Q: What does DFT (PBEsol) give for orthorhombic Ge4 Hf1 Ti4 Zr3 (Amm2) (-1.2% biaxial strain in the (010) plane)?
A: The density of states within about 0.4 eV of the Fermi level is 0.893 states/eV per atom, the energy relative to the unstrained cell is 5.408 meV/atom and the mean in-plane stress, positive in tension is -3.799 GPa.

Task: estimate the DFT (PBEsol) result for tetragonal Co1 Cu1 Pd4 W2 (P4/mmm).
Answer: magnetic moment 0.3 μB/atom

Q: What does HSE03 give for orthorhombic Rh1 Ta5 (Cmmm) (+3% uniaxial strain along [100], other dimensions held)?
A: The density of states within about 0.2 eV of the Fermi level is 0.624 states/eV per atom, the energy relative to the unstrained cell is 14.03 meV/atom and the uniaxial stress, positive in tension is 8.355 GPa.

Task: estimate the DFT (PBEsol) result for orthorhombic C1 Sr3 (Cmme) (at 0.5 GPa).
Answer: density of states within about 0.2 eV of the Fermi level 1.087 states/eV per atom

Q: What does r2SCAN meta-GGA give for orthorhombic Ba3 Pb2 Si2 (Immm) (on the lattice of Ba3Ge2Si2)?
A: The mean distance to the nearest neighbour is 2.869 Å and the mean distance from the Pb site to its 2 nearest neighbours is 2.623 Å.

Q: What does DFT (PBEsol) give for cubic Ga1 Li2 Rh1 (F-43m) (+1.2% biaxial strain in the (001) plane)?
A: The volume is 13 Å³/atom.
Measurements on unstrained Ga1 Li2 Rh1 (F-43m) find a volume of 13.72 Å³/atom (diffraction).

Q: What does SOGGA give for rhombohedral Co3 Ga2 Zn2 (R-3m) (remark: doubtful: the average over energy may be far from the value at the Fermi level itself, and can even change the other way)?
A: The density of states within about 0.2 eV of the Fermi level is 0.809 states/eV per atom.

Q: What does MS-B86bl give for rhombohedral Cd4 La3 Lu1 Pd8 (R-3m)?
A: The density of states within about 0.4 eV of the Fermi level is 0.471 states/eV per atom.

Task: estimate the DFT (PBEsol) result for rhombohedral I1 Na1 O2 Sr2 (R-3m) (on the lattice of Sr2AgO2I).
Answer: elastic constant C11 83.23 GPa, elastic constant C12 35.52 GPa, elastic constant C13 34.50 GPa, elastic constant C33 93.70 GPa and elastic constant C44 -2.22 GPa

Q: What does PBEsol+DMFT give for tetragonal Br2 Cl4 Cs1 Nb1 Rb1 (I-4m2) (+1.5% uniaxial strain along [001])?
A: The largest lasting moment of a d shell in the paramagnet is 0.924 μB and the largest instantaneous moment of a d shell is 1.613 μB.

Task: estimate the PET-OMAD-S (machine-learned potential) result for Pb5S2Se2Te (C2/m) (remark: without LO-TO splitting).
Answer: highest zone-center phonon 185 cm-1

Q: What does vdW-DF2 give for triclinic C16H4Br4N4 (P-1) (remark: doubtful)?
A: The electron effective mass is 3.42 m_e.

Task: estimate the r2SCAN meta-GGA result for orthorhombic Ca1 O9 Pb2 Ti3 (Cmmm) (at 4.5 GPa).
Answer: volume 12 Å³/atom

Task: estimate the HSE06 hybrid DFT result for monoclinic As1 Se5 Zr4 (C2/m) (-2.4% biaxial strain in the (001) plane).
Answer: density of states within about 0.2 eV of the Fermi level 0.314 states/eV per atom, energy relative to the unstrained cell 13.81 meV/atom and mean in-plane stress, positive in tension -3.991 GPa

Q: What does DFT (PBEsol) give for tetragonal N5 Sc4 Zr1 (I4/m)?
A: The elastic constant C33 is 473.9 GPa, the elastic constant C44 is 170.9 GPa, the Poisson's ratio (Hill average) is 0.194, the longitudinal speed of sound in a polycrystal is 9.543 km/s, the transverse speed of sound in a polycrystal is 5.883 km/s and the elastic Debye temperature is 862.5 K.

Q: What does revTPSS give for tetragonal Al1 Na1 O4 Si1 (I-4) (I-4 order with 33% unlike pairs) (remark: doubtful: it includes the strain energy of another functional's geometry)?
A: The formation energy is -2.7 eV/atom.
Experiment gives Al1 Na1 O4 Si1 (phase not stated) a formation enthalpy of -2092.8 kJ/mol, or -3.0986 eV/atom (298 K).